Simulation summary

| compound | symmetry | system | method | remark | result | measured |
|---|---|---|---|---|---|---|
| BaSrMg4Bi4 | No. 164 | +2.4% uniaxial strain along [1-100], other dimensions held | PBE | doubtful: the gap is so narrow that the bands may be inverted | directionally averaged hole effective mass (harmonic mean) 0.068 m₀ | - |
| W3MoGeSi7 | No. 6 | - | r2SCAN | - | D(E) averaged from about 0.4 eV below to about 0.4 eV above EF 0.110 states/eV per atom | - |
| HfSe2 | P63/mmc | - | optB88-vdW | - | volume per atom 25.8 Å3/atom | - |
| VO2(B) | C2/m | -3% uniaxial strain along [100] | vdW-DF-cx | - | magnetization M 0.33 μB per atom | - |
| MgCdZnO3 | No. 4 | - | r2SCAN | - | calculated electronic band gap 1.45 eV | - |
| Sc2InGaSe6 | No. 146 | - | vdW-DF-cx | - | volume per atom 24.1 Å3/atom | - |
| polarite (BiPd) | - | +1% biaxial strain in the (001) plane | r2SCAN | - | D(E) averaged from about 0.4 eV below to about 0.4 eV above EF 0.451 states/eV per atom | - |
| Mn2Ni4MgSi | No. 166 | - | PBEsol | - | D(E) averaged from about 0.2 eV below to about 0.2 eV above EF 0.639 states/eV per atom; spin polarization near the Fermi level -23.14 %; maximum site-projected spin moment 3.192 Bohr magnetons | - |
| Ru2IrNi | No. 10 | at 5 GPa | LDA | - | D(E) averaged from about 0.2 eV below to about 0.2 eV above EF 1.163 states/eV per atom; average vF 4.044 10⁵ m/s | - |
| TaSi | No. 65 | - | PBE | - | volume per atom 15.9 Å3/atom | - |
| GeSi3O8 | No. 12 | +1% biaxial strain in the (010) plane | r2SCAN | - | directionally averaged hole effective mass (harmonic mean) 1.297 m₀; strain energy Es 2.257 meV per atom; mean biaxial stress (tension positive) 4.875 GPa | - |
| Ti3W3Ir2 | No. 25 | +2.4% biaxial strain in the (001) plane, other dimensions held | r2SCAN | - | average nearest-neighbor distance 2.582 Å; minimum first-shell distance around Ti 2.469 Å; longest center-to-vertex distance in the Ti coordination polyhedron 3.158 Å | - |
| cubic perovskite CsCaCl3 | - | - | PET-OMat-S (machine-learned potential) | - | K0 24 GPa | bulk modulus = 25.3 GPa (cubic perovskite, 290 K, high-pressure neutron powder diffraction) |
| Ca2HfRuO6 | No. 12 | - | MACE-MPA-0 (machine-learned potential) | - | volume per atom 12.5 Å3/atom | - |
| wurtzite InN | No. 186 | - | GFN1-xTB (tight binding) | - | GH 28.52 GPa; Hill-averaged Young's modulus 76.13 GPa; C11 118.7 GPa; C12 57.09 GPa; C13 52.35 GPa; C33 131.1 GPa | C12 = 104 GPa (wurtzite, 300 K); InN (P63mc): C11 = 225 GPa (film, grazing-incidence inelastic x-ray scattering), C13 = 108 GPa (film, grazing-incidence inelastic x-ray scattering), C33 = 265 GPa (film, grazing-incidence inelastic x-ray scattering) |
| CdS | No. 194 | - | LDA | - | volume per atom 19.6 Å3/atom | CdS (F-43m): volume = 24.81 Å³/atom (diffraction) |
| WMoS2Se2 | - | sheet, +1.5% biaxial strain in its plane | PBEsol | - | ionization potential 5.57 eV | - |
| NbWTe4 | - | two-dimensional structure | PBEsol | - | average nearest-neighbor distance 2.724 Å; z_max − z_min of the atomic positions 3.830 Å; lattice constant a 3.526 Å; unit-cell parameter b 6.113 Å; ⟨dNN⟩ (Te site, 3-fold coordination) 2.748 Å | - |
| HfGeO4 | No. 65 | - | LDA | - | directionally averaged hole effective mass (harmonic mean) 1.685 m₀ | - |
| Sn2BiTaO6 | No. 38 | - | MACE-MPA-0 (machine-learned potential) | without LO-TO splitting | maximum zone-center phonon frequency (no LO-TO splitting) 752 cm⁻¹ | - |
| stannite CuZn2GaS4 | - | - | PBE+rVV10L | - | average electron effective mass 0.16 m₀ | - |
| CsO | No. 71 | at 1 GPa | HSE06@PBE | - | calculated smallest valence-to-conduction band gap at the same k-point 3.398 eV | - |
| CuInSe2 | No. 115 | +2% biaxial strain in the (001) plane, other dimensions held | PET-OMat-S (machine-learned potential) | - | strain energy Es 7.148 meV per atom; mean biaxial stress (tension positive) 2.154 GPa | - |
| Pd3Nb2S8 | No. 55 | - | optB88-vdW | - | volume per atom 20.4 Å3/atom | - |